Simulation summary

PBE+U gives Eu2Nd3Hg3 (P63/mcm) a ΔE$_{f}$ of -0.29 eV per atom.
EAM (force field) predicts that full-Heusler AlFeCo$_{2}$ (+1% uniaxial strain along [001]) has a total energy per atom referenced to zero strain of 0.382 meV per atom and a uniaxial stress (tension positive) of 0.997 GPa.
rev-vdW-DF2 gives SnMo$_{3}$Se$_{8}$ (P$\bar{6}$m2) a ΔE$_{f}$ of -0.47 eV per atom.
PBEsol predicts that FeMnBi$_{2}$O$_{6}$ (R3) (+3% biaxial strain in the (0001) plane) has a lattice constant a of 5.656 angstrom, a unit-cell edge length c of 12.92 angstrom, a theoretical density of 8.697 g cm⁻³, a ⟨d$_{NN}$⟩ of 2.041 angstrom, a shortest O–neighbor distance in the first coordination shell of 1.942 angstrom and a maximum distance from O to its first-shell neighbors of 2.111 angstrom.
PBEsol predicts that CrMgSi (C2) has a cell volume per atom of 15.5 Å³ per atom.
PET-OMat-S (machine-learned potential) predicts that Co2Ag3Cu (P2/m) (+0.75% shear strain between [100] and [010]) has a total energy per atom referenced to zero strain of 0.105 meV per atom and a tangential stress of 0.297 GPa.
r2SCAN gives Au$_{3}$Ca (I4/mmm) a ΔE$_{f}$ of -0.56 eV per atom.
PBE gives AlLaO$_{3}$ (I4/mcm) a cell volume per atom of 11.2 Å³ per atom. In experiments on AlLaO3 (Pm-3m), the volume is 11.08 Å³/atom (diffraction).
PBEsol gives Sm2ZnVO6 (P4/mmm) a computed bandgap energy of 0.00 eV.
r2SCAN predicts that VTa$_{3}$O$_{10}$ (Amm2) (remark: doubtful) has a m$_{e}$* of 1.51 m₀.
PBE predicts that SnSe2 (I-42d) has a cell volume per atom of 34.6 Å³ per atom. Measurements on SnSe2 (P-3m1) find a volume of 25.64 Å³/atom (diffraction).
revPBE gives Gd3AlB (Pm-3m) (on the lattice of Gd3AlC) a mean density of states in a window of roughly ±0.2 eV centred on E$_{F}$ of 0.906 states/eV per atom, an electron spin polarization in an energy window around E$_{F}$ of -63.76 % and a largest local magnetic moment (spin contribution) of 7.243 μB.
PBEsol gives γ-TiCu (P4/nmm) a mean density of states in a window of roughly ±0.2 eV centred on E$_{F}$ of 0.602 states/eV per atom and an average Fermi velocity of 3.928 10⁵ m/s.
PBEsol gives NiGe (Pmmn) a computed bandgap energy of 0.00 eV.
r2SCAN gives NiSrOTe (Cmcm) (remark: doubtful: it includes the strain energy of another functional's geometry) a ΔE$_{f}$ of -1.28 eV per atom.
PBEsol gives alpha-Co (P6$_{3}$/mmc) (-1.2% biaxial strain in the (0001) plane) (remark: doubtful) an average Fermi velocity of 3.484 10⁵ m/s.